DFT results

cubic cadmium monosulfide in F-43m, #216 / Stillinger-Weber (force field) / volume 24.8 Å³ per atom [expt.: volume = 24.81 Å³/atom (diffraction)]